Simulation summary

As measured, FeNi (P4/mmm) has a volume of 11.49 Å³/atom (diffraction). PBE gives L10 FeNi a mean atomic volume of 11.3 Å3/atom.
HSE06 gives Se5S (C2) a calculated VBM–CBM gap of 1.36 eV.
MACE-MPA-0 (machine-learned potential) predicts that Sn2Co3S2 (R-3m) ((0001) biaxial strain, ε∥ = +1%, ε⊥ = 0) has a total energy per atom referenced to zero strain of 2.466 meV atom⁻¹ and an average in-plane normal stress (+ tensile, − compressive) of 2.448 GPa.
PBE gives ordered Hg0.25Zn0.75S (P3m1) ((0001) biaxial strain, ε = -0.75%) a calculated lowest direct bandgap of 0.783 eV.
r²SCAN+SOC predicts that TiZrGe (Cmcm) (-2.4% biaxial strain in the (001) plane) has a calculated VBM–CBM gap of 0.00 eV.
MACE-MPA-0 (machine-learned potential) gives NiPd4Pt3Si8 (Pm) (under uniaxial strain of -1.5% in the [100] direction) a mean atomic volume of 14.6 Å3/atom.
PBE gives ordered Zr0.5Ti0.5O2 (P-4m2) (at 4 gigapascals) a volumetric change of -2.558 %.
r2SCAN gives ordered Sn0.5Si0.5O2 (Cmmm) (keeping the SnGeO4 lattice) a wavenumber of the lowest-lying optical phonon at the Brillouin zone centre (negative if imaginary) of 172.4 1/cm.